When tetragonal CsKTl2Se4 (space group I422) is calculated with HSE03, the directionally averaged hole effective mass (harmonic mean) is 0.695 m_e.

We ran DFT (r2SCAN) on tetragonal Zr4AuGe (space group P4/mcc) and found that its mean atomic volume is 20.7 Å3/atom.

When the trigonal Pd2SnSe3(0001) surface (space group P-3m1) (5.0 Å thick film) is calculated with hybrid DFT (HSE06) (remark: doubtful: it includes the strain energy of another functional's geometry), the specific surface energy is 0.34 J m⁻².

We ran MS-PBEl on a Ga-for-Pb substitution in plattnerite (PbO2) (site fraction 1/8) and found that its substitutional energy is -0.42 eV.

When monoclinic SrCaScAgTe4 (space group P2/m) is calculated with DFT-PBEsol, the mean atomic volume is 29.4 Å3/atom.

When the (10-10) surface of CaSb (space group P63/mmc) (4.1 Å film) is calculated with MS-PBEl (remark: doubtful: the cells may differ in a second way, such as a distortion that only some of them made, so their differences needn't come from the stated change), the specific surface energy is 0.51 J m⁻².

When a neutral Pt vacancy in tetragonal WPtCu (space group P4/nmm) (54-atom cell, μi = μi(pure element)) is calculated with DFT-PBEsol, the formation energy is 2.88 eV.

When GeSi3 (space group Pmmn) is calculated with OFR2, the computed smallest direct gap is 0.795 eV.

We ran HSE06+D3(BJ) on a sheet of NpO2F2 (space group R-3m) (1 layer) and found that its computed Eg is 3.57 eV.

Experiment gives AgAlS2 (I-42d) a band gap of 3.13 eV (single crystal, room-temperature gap). We ran GW (G0W0 from PBE) on AgAlS2 (space group Pna21) and found that its computed Eg is 3.16 eV.

When a film, in (100) orientation, of PdAu (~9 Å slab cut parallel to {0001} of the hexagonal parent structure, with Hg occupying the outermost Au sites) is calculated with DFT-PBEsol (remark: doubtful: the cells may differ in a second way, such as a distortion that only some of them made, so their differences needn't come from the stated change), the work function is 4.83 eV.

We ran hybrid DFT (HSE06) on an In-for-Cd substitution (site 3 of 4) in monoclinic Cd2SeTe (space group Cm) (site fraction 1/16) and found that its substitutional energy is 1.04 eV.

We ran MS-PBEl on a film, in (11-20) orientation, of CaGe2 (about 10 Å thick, with barium in place of the outermost calcium) and found that its average DOS within approximately ±0.2 eV of the Fermi level is 0.432 states/eV per atom.

We ran DFT (r2SCAN) on tetragonal SrPdCuGe2 (space group I-4m2) and found that its cell parameter a is 4.337 Å, its c-axis lattice parameter is 10.22 Å, its volumetric mass density is 6.962 g cm⁻³, its mean nearest-neighbour distance is 2.669 Å and its smallest interatomic separation is 2.503 Å.

When a neutral O interstitial in MgZnIn4O8 (space group R3m) (28-atom cell) is calculated with hybrid DFT (HSE06), the max. displacement of host atoms is 0.664 Å.

When an isolated sheet of trigonal Nb3TeI7 (space group P3m1) (2 ML) is calculated with r2SCAN+D3(BJ) (remark: doubtful), the conduction band minimum below the vacuum level is 4.11 eV.

We ran r2SCAN-L on a Ga-for-Sn substitution in hexagonal ZrIrSn (space group P-62c) (site fraction 1/12) (remark: doubtful: it includes the strain energy of another functional's geometry) and found that its substitutional energy is -0.32 eV.

When a neutral interstitial Li atom in trigonal BaVAsO6 (space group P312) (27-atom cell, μi = μi(pure element)) is calculated with DFT-PBEsol, the formation energy is -2.27 eV.

When the (100) surface of Ni2PtF8 (space group C2/m) (9.2 Å film) is calculated with DFT-PBEsol (remark: not the ground state), the ionization potential (IP) is 6.86 eV.

When a Ca-for-Ba substitution (14-fold site) in hexagonal Ba5Ag3 (space group P6_3/mcm) (site fraction 1/20) is calculated with r2SCAN-L, the average DOS within approximately ±0.4 eV of the Fermi level is 1.024 states/eV per atom.

When a neutral Hg vacancy in monoclinic Cd2HgSe3 (space group P2_1) (24 atoms per supercell) is calculated with r2SCAN+D3(BJ)-ATM (remark: doubtful: the moment doesn't fit the electron count, so bands are partly filled on this k-mesh), the cell spin magnetic moment is 0.562 μ_B and the highest spin magnetic moment among all atomic sites is 0.108 μ_B.

When a Si-for-Zn substitution in ilmenite-type ZnGeO3 (space group R-3) (site fraction 1/8) is calculated with DFT-PBEsol, the computed largest energy gap near the Fermi level is 1.873 eV and the computed E_gap (HOMO-LUMO) is 0.548 eV.

We ran r2SCAN+rVV10 on tetragonal La5NS4 (space group I4/mmm) and found that its average DOS within approximately ±0.2 eV of the Fermi level is 0.436 states/eV per atom.

When a (10-10) film of MgPd3Cu2 (about 7 Å thick ({211} on the underlying cubic axes), with Ni for the outermost Cu) is calculated with DFT-PBEsol, the mean nearest-neighbour distance is 2.519 Å, the z_max − z_min of the atomic positions is 5.680 Å and the nearest-neighbour distance from a substitution site to the rest of the slab is 2.484 Å.

When the (001) surface of Ti4VN4 (space group I4/m) (6.3 Å film) is calculated with DFT (LDA) (remark: doubtful: it includes the strain energy of another functional's geometry), the specific surface energy is 1.93 J m⁻².

We ran DFT-PBEsol on In3SbTe2 (space group C2/c) and found that its enthalpy of formation is -0.22 eV per atom.

When monoclinic Pd8BiP3 (space group Cm) is calculated with hybrid DFT (HSE06), the mean atomic volume is 15.9 Å3/atom.

When Hf2C (space group Fd-3m) is calculated with r2SCAN0, the computed largest energy gap near the Fermi level is 0.971 eV and the computed E_gap (HOMO-LUMO) is 0.971 eV.

When the tetragonal Mg4AgIn5(110) surface (space group P4/mmm) (9.1 Å thick film) is calculated with r2SCAN+SOC, the work function is 4.06 eV.

When the tetragonal BaIn2Ir4Sn4(100) surface (space group I-42m) (10.6 Å thick film) is calculated with r2SCAN+D3(BJ), the work function is 4.21 eV.

We ran DFT (r2SCAN) on the (10-10) surface of Mg3CuAl3Ge2 (space group P-62m) (5.8 Å film) and found that its mean nearest-neighbour distance is 2.625 Å, its height difference between the highest and lowest nuclei in the film is 4.411 Å and its smallest interatomic separation is 2.568 Å.

We ran r2SCAN+SOC on Sb substituting for Ge (site 2 of 8) in Co3Ni5Ge8 (space group Pm) (1 in 16) and found that its average DOS within approximately ±0.4 eV of the Fermi level is 0.355 states/eV per atom.